DFT results

MgScIr4 (F-43m), -1% uniaxial strain along [111]; r2SCAN+SOC; DOS within ~0.2 eV of EF: 0.869 states/eV per atom
C28H32CdO9 (C2), at 1.5 GPa; HSE06+D3(BJ); electron effective mass: 2.71 m0
SiSe (P63mc); r2SCAN+rVV10; atomic volume: 26 Å3/atom
Ir3TiAl4 (P2/m, No. 10); r2SCAN; E_f: -0.8 eV per atom
Co3Pd5 (P2/m, No. 10); HSE06 (remark: not the ground state); DOS within ~0.4 eV of EF: 0.331 states/eV per atom; maximum local spin moment: 2.558 μB
NaHSe (P4mm, No. 99); rev-vdW-DF2; E_f: -0.5 eV per atom [experimental value: NaHSe (II, R-3m): formation enthalpy = -27.8 kcal/mol, or -0.402 eV/atom]
Cr3NiP4 (P-1, No. 2); r2SCAN (remark: not the ground state); computed band-gap energy: 0.0 eV
NbW2Co4 (I4mm); PBEsol; E_f: 0.2 eV per atom
36H-SiC; SG4; electron effective mass: 0.49 m0 [experimental value: SiC (α, wurtzite, P63mc): electron mass = 0.6 m_e]
C10H6Te2 (P-1, No. 2), biaxial ε∥ = -3.6%, (001) plane; HSE06+D3; a-axis lattice constant: 5.603 Å; b-axis length: 7.851 Å; c-axis lattice parameter: 10.54 Å; density: 2.842 g/cc; average nearest-neighbor distance: 1.259 Å; distance from hydrogen to the closest atom in its first coordination shell: 1.080 Å
Ca2Ga2O5 (Ima2, No. 46), biaxial ε∥ = -1%, (001) plane; PET-OMat-S (machine-learned potential); atomic volume: 12 Å3/atom
N-Nb2O5 (C2/m, No. 12), biaxial ε∥ = -3.6%, (001) plane; PBEsol (remark: doubtful: the cell isn't fully relaxed); atomic volume: 13 Å3/atom [experimental value: unstrained Nb2O5 (C2/c): volume = 11.91 Å³/atom (diffraction)]
C28H22O2S4 (P2_1/c, No. 14), under 1 GPa pressure; SCC-DFTB+LJ (tight binding); computed direct band gap: 1.414 eV
WSTe (P2/m, No. 10), using the TiSTe cell parameters; r2SCAN+rVV10; DOS within ~0.2 eV of EF: 0.441 states/eV per atom; isotropic shear modulus μ (Hill approximation): 24.96 GPa; Hill Young's modulus EH: 58.07 GPa; ν_VRH: 0.163
MnFe3Co3Pt (P4mm); PBEsol (remark: not the ground state); a-axis lattice constant: 3.573 Å; c-axis lattice parameter: 7.280 Å; density: 10.62 g/cc; average nearest-neighbor distance: 2.465 Å
TiRh (Pmma, No. 51); r2SCAN; E_f: -0.8 eV per atom [experimental value: TiRh (phase not stated): formation enthalpy = -143 kJ/mol (calorimetry at 1400 K, high-temperature mixing calorimetry)]